First-principles data

B3 AlP, Te-on-Al substitution, 3.7% Te doping by r²SCAN -> length of lattice vector a 5.504 angstrom, average nearest-neighbor distance at the 4-coordinate dopant site 2.673 angstrom, relative variation of the volume per atom 1.374 %
chalcopyrite CuGaS2 (I-42d), Li substituting for Ga, 1 in 8 by r²SCAN -> length of lattice vector a 5.296 angstrom, unit-cell edge length c 10.61 angstrom, average nearest-neighbor distance at the 4-coordinate dopant site 2.350 angstrom, relative variation of the volume per atom 0.110 %
ErMn2Si2 (I4/mmm) by PBEsol -> length of lattice vector a 3.833 angstrom, unit-cell edge length c 10.20 angstrom, density 7.387 g/cm³, mean NN distance 2.462 angstrom, separation of the closest pair of atoms 2.334 angstrom; vs measured: a = 3.905, c = 10.42 Å (293 K, powder diffraction)
HfFePdAl (I-4m2), Cd-on-Al substitution, sublattice concentration 1/8 by PBEsol -> length of lattice vector a 4.372 angstrom, unit-cell edge length c 6.220 angstrom, average nearest-neighbor distance at the 8-coordinate dopant site 2.749 angstrom, relative variation of the volume per atom 0.820 %